DFT results

According to r²SCAN, the Mg$_\text{Sn}$ defect (4-fold site) in La$_2$Pd$_4$Sn$_3$Ge (C222, #21) (substitution level 1/9) has an electronic density of states near the Fermi level (within about 0.4 eV) of 0.536 states/eV per atom.

According to DFT-LDA, the (110) surface of SrSiAs2 (I-42d) (12.6 Å film) has an EA of 3.30 eV.

According to PET-OMat-S (machine-learned potential), CaNiPN (P4/nmm) has a G$_{VRH}$ of 68.11 GPa, an E$_{Hill}$ of 172.5 GPa, an elastic tensor component C$_{11}$ of 210.7 GPa, an elastic tensor component C$_{12}$ of 82.80 GPa, an elastic tensor component C$_{13}$ of 64.09 GPa and an elastic tensor component C$_{33}$ of 267.1 GPa.

At the r2SCAN+SOC level, the ZrPd$_2$Au(100) surface (I4/mmm, #139) (6.0 Å thin film) shows a workfunction of 4.28 eV.

According to PBEsol+U, MgMnCr$_4$Se$_8$ (I$\bar{4}$m2, #119) has a calculated widest DOS gap near the Fermi level E$_F$ of 0.454 eV and a calculated electronic gap between occupied and empty levels of 0.454 eV.

According to r2SCAN+rVV10, ScIrGa$_2$ (Cmcm, #63) has a ΔH$_f$ of -0.80 eV per atom.

At the r²SCAN level, HfNiP (Pnma, #62) shows an a-axis length of 6.280 Å, a cell parameter along the b axis of 3.686 Å and a lattice constant c of 7.099 Å. In the lab, it shows a = 6.24, b = 3.716, c = 7.135 Å (on the paper's own axes).

According to GGA-PBEsol, Hf$_3$Zr$_6$N (Cmc2$_1$, #36) has a lowest optical phonon frequency at Γ (imaginary shown as negative) of 60.52 1/cm.

According to r²SCAN, the neutral In$_\text{i}$ defect in InAl$_4$As$_4$Sb (R3m, #160) (40-atom host supercell, chemical potentials taken from the elemental phases) has an E$_f$ of 3.48 eV.

At the r²SCAN level, the Li$_\text{Cu}$ defect in LaYPdCu (F$\bar{4}$3m, #216) (substitution level 1/8) shows an electronic density of states near the Fermi level (within about 0.4 eV) of 0.699 states/eV per atom.

At the r²SCAN level, the Ga$_2$GeO$_5$(010) surface (Cmcm, #63) (9.8 Å thin film) shows a γ$_{surf}$ of 1.21 J m⁻².

According to r2SCAN+D3(BJ), a sheet of TeAsCl (P3m1) (2 layers) has a directionally averaged hole effective mass (harmonic mean) of 0.811 m0.

At the DFT-LDA level, the Cs$_2$RbFeF$_6$(110) surface (Fm$\bar{3}$m, #225) (9.7 Å thin film) shows a net magnetization of 0.50 Bohr magnetons per atom.

At the r2SCAN+rVV10 level, a vanadium-for-Mn substitution (next to 4 Co and 4 Mn) in Mn$_2$CoAl (F$\bar{4}$3m, #216) (substitution level 1/16) (remark: doubtful) shows an energy of substitution of -0.23 eV.

According to GGA-PBEsol, PtCoCu$_2$Al$_4$ (I4/mmm, #139) has an electronic density of states near the Fermi level (within about 0.4 eV) of 0.399 states/eV per atom and an energy of mixing ΔE$_{mix}$ (reference states: PtCu$_3$Al$_4$ and PtCo$_3$Al$_4$, both in space group Im$\bar{3}$m) of -6.702 meV/atom.

At the r2SCAN+rVV10 level, VWCo2Ge2 (Pmn21) shows a ΔH$_f$ of -0.11 eV per atom.

According to HSE, the (100) surface of SrZnO2 (Pna21) (9.4 Å film) (remark: doubtful: it includes the strain energy of another functional's geometry) has a γ$_{surf}$ of 0.70 J m⁻².

According to GGA-PBEsol, Y2ScAlN4 (I-4) has a bulk modulus B of 140 GPa.

At the N12 level, the Ir$_5$Pt(110) surface (P4/mmm, #123) (7.7 Å thin film) (remark: doubtful) shows an electronic density of states near the Fermi level (within about 0.2 eV) of 1.513 states/eV per atom.

At the HSE level, the In$_\text{Nb}$ defect in NbCo$_2$ (Fd$\bar{3}$m, #227) (substitution level 1/8) shows an electronic density of states near the Fermi level (within about 0.4 eV) of 0.472 states/eV per atom, an electron spin polarization in an energy window around E$_F$ of 7.21 %, a total magnetization of the cell of 33.54 μB and a largest local magnetic moment (spin contribution) of 2.143 μB.

According to TASK, the neutral Eu$_\text{Pt}$ defect in EuPtSi (P2$_1$3, #198) (24-atom supercell) has an electronic density of states near the Fermi level (within about 0.4 eV) of 1.560 states/eV per atom, an electron spin polarization in an energy window around E$_F$ of 84.15 %, a total magnetization of the cell of 63.96 μB and a largest local magnetic moment (spin contribution) of 6.759 μB.

At the r²SCAN level, the Mn$_\text{Li}$ defect in Li$_2$OsCl$_6$ (R$\bar{3}$, #148) (substitution level 1/8) shows an electronic density of states near the Fermi level (within about 0.4 eV) of 0.302 states/eV per atom, an electron spin polarization in an energy window around E$_F$ of -94.04 %, a total magnetization of the cell of 12 μB and a largest local magnetic moment (spin contribution) of 4.552 μB.

According to GGA-PBEsol, the (11$\bar{2}$0) surface of Ba$_2$N (dibarium nitride) (R$\bar{3}$m, #166) (7.9 Å thin film) has an electronic density of states near the Fermi level (within about 0.2 eV) of 0.382 states/eV per atom.

According to HSE, Pd substituting for Co in MnCo2CSn (P4/mmm) (1 in 12) (remark: doubtful: the cells may be in different spin or electronic states, so their differences needn't come from the stated change) has an electronic density of states near the Fermi level (within about 0.4 eV) of 0.245 states/eV per atom, an electron spin polarization in an energy window around E$_F$ of -24.27 %, a total magnetization of the cell of 28.98 μB and a largest local magnetic moment (spin contribution) of 2.989 μB.